According to HSE, the (11-20) surface of CdHgZnSe3 (P3m1) (8.6 Å film) has an IP of 6.18 eV. At the GGA-PBEsol level, the (100) Al4GaSb5 surface (Imm2, no. 44) (4.3 Å thick) shows a calculated lowest direct bandgap of 1.350 eV. In experiments on Al0.8Ga0.2Sb (alloy, F-43m), the band gap is 1.49 eV (300 K, cast ingot, p-type 8.6e17 to 2.8e18 cm-3, optical). At the GGA-PBEsol level, a neutral Co vacancy in VCo2Al (Fm-3m) (32-atom cell) shows a near-Fermi-level density of states (DOS, window half-width ≈ 0.4 eV) of 0.747 states/eV per atom, a cell spin magnetic moment of 12.92 μB and a maximum spin magnetic moment on a single atom of 0.971 μB. According to PET-OMAD-S (machine-learned potential), neutral sulfur on the selenium site (next to 3 Nb) in NbWS2Se2 (P3m1, no. 156) (24-atom supercell, referenced to the pure elements) (remark: doubtful: it includes the strain energy of another functional's geometry) has a defect formation energy of -0.45 eV. According to r²SCAN, Y4AsO4Cl (P2/m, no. 10) has a formation enthalpy of -3.33 eV atom⁻¹. According to GGA-PBE, the (010) AlGaInBSb4 surface (Cm, no. 8) (4.3 Å thick) has an IP of 5.05 eV. At the r²SCAN level, the (11-20) Ga2CO surface (R3m, no. 160) (9.9 Å thick) shows a conduction band minimum below the vacuum level of 4.38 eV. At the GGA-PBEsol level, TaNbAl6 (C2/m) shows a cell length a of 9.360 Å, a b lattice parameter of 3.830 Å and a lattice parameter c of 7.659 Å. At the SevenNet-l3i5 (machine-learned potential) level, a lanthanum substitutional on yttrium in B2 YMg (Pm-3m, no. 221) (1/16 substitution) shows an energy of substitution of 0.04 eV. At the GGA-PBEsol level, the (110) surface of 3C-SiC (F-43m) (6.2 Å film, hydrogen-capped) shows a conduction band minimum below the vacuum level of 2.62 eV. At the GGA-PBE level, the (100) In2Sc3N5 surface (C2/m, no. 12) (18.4 Å thick) shows a work function Φ of 5.11 eV. According to r2SCAN+SOC, the (100) Pt4GeSi surface (C2/m, no. 12) (10.0 Å thick) has a near-Fermi-level density of states (DOS, window half-width ≈ 0.2 eV) of 0.273 states/eV per atom. At the PET-MAD-S 1.6 (machine-learned potential) level, the (111) alpha-W surface (4.6 Å thick) shows a surface energy of 3.94 J m⁻². Experiment gives W (Im-3m) a mean surface energy of 2.8 J/m² (solid-vapor surface). At the rev-vdW-DF2 level, a two-dimensional crystal of SnGe3Se4 (P21/m, no. 11) (N = 2 layers) shows a cleaving energy of 0.42 J m⁻². At the GGA-PBEsol level, the (11-20) Ge5Si3C2 surface (R3m, no. 160) (5.4 Å thick) shows a work function Φ of 4.73 eV. According to GGA-PBEsol, the (11-20) Sn2CGe surface (R3m, no. 160) (3.9 Å thick) has a calculated lowest direct bandgap of 0.602 eV. According to GGA-PBE, a neutral indium vacancy defect in AlGaIn2O6 (P-6m2, no. 187) (30-atom supercell, referenced to the pure elements) has a defect formation energy of 8.34 eV. According to GGA-PBE, Co3Ni2Si10 (C2/m) has a near-Fermi-level density of states (DOS, window half-width ≈ 0.4 eV) of 0.210 states/eV per atom. According to GGA-PBEsol, InP (P4/nmm, no. 129) has a cell length a of 4.496 Å, a lattice parameter c of 4.196 Å, a density of 5.708 g cm⁻³, an average nearest-neighbor distance of 2.673 Å and a P–neighbour distance averaged over the 4 closest atoms of 2.673 Å. When InP (cubic -43m, F-43m) is measured, the density is 4787 kg/m³. According to PET-MAD-S 1.6 (machine-learned potential), TiAs2 (Pnnm) has a formation enthalpy of -0.69 eV atom⁻¹. According to GGA-PBE, the (100) antiferrodistortive TiSrO3 surface (5.5 Å thick) has an IP of 5.50 eV. In experiments on TiSrO3 (cubic perovskite, Pm-3m), the ionisation energy is 7.5 eV ((001) face, photoelectron spectroscopy). At the revPBE level, a neutral interstitial lithium atom in SnPbSe2 (R-3m, no. 166) (28-atom supercell, referenced to the pure elements) (remark: doubtful: it includes the strain energy of another functional's geometry) shows a defect formation energy of 0.00 eV. At the GGA-PBE level, a neutral Mo vacancy (site 2 of 2) in W3AlMo2N6 (Cm) (36-atom cell, from the pure elements) shows a defect formation energy of -0.12 eV. According to AM05, FeSc3Y3SbP (Pm, no. 6) (remark: doubtful: it includes the strain energy of another functional's geometry) has a mixing enthalpy with respect to Amm2 Y3Sc3FeSb2 and Amm2 Y3Sc3FeP2 of 8.022 meV/atom. According to rev-vdW-DF2, the (110) surface of TiTaRu2 (P4/mmm) (6.5 Å film) has a near-Fermi-level density of states (DOS, window half-width ≈ 0.2 eV) of 0.797 states/eV per atom. At the PET-MAD-S 1.6 (machine-learned potential) level, a neutral nitrogen vacancy defect (site 1 of 4) in Nb7TiN8 (Pmm2, no. 25) (32-atom supercell, referenced to the pure elements) shows a defect formation energy of 2.34 eV. At the PBEsol+D3(BJ) level, the (11-20) GaInP2 surface (P3m1, no. 156) (6.0 Å thick) shows a conduction band minimum below the vacuum level of 4.44 eV. At the MACE-MPA-0 (machine-learned potential) level, the (010) surface of WP2 (Cmc21) (16.8 Å film) shows a surface energy of 1.20 J m⁻². According to GGA-PBEsol, a (001) slab of TlNa (thickness ≈ 8 Å, Ag substituted for the outermost Na) has a near-Fermi-level density of states (DOS, window half-width ≈ 0.2 eV) of 0.701 states/eV per atom. At the GGA-PBE level, a germanium substitutional on manganese in AlMn3Ir4 (Im-3m, no. 229) (1/12 substitution) (remark: doubtful: it includes the strain energy of another functional's geometry) shows an energy of substitution of -0.21 eV. At the GGA-PBEsol level, Ga3InAs3Sb (Cm, no. 8) shows an elastic-constant Debye temperature TD of 277.1 K. According to GGA-PBEsol, a two-dimensional crystal of TlLuPI has a calculated max. energy gap near EF of 2.081 eV and a calculated energy of the lowest unoccupied state relative to the highest occupied state of 2.081 eV.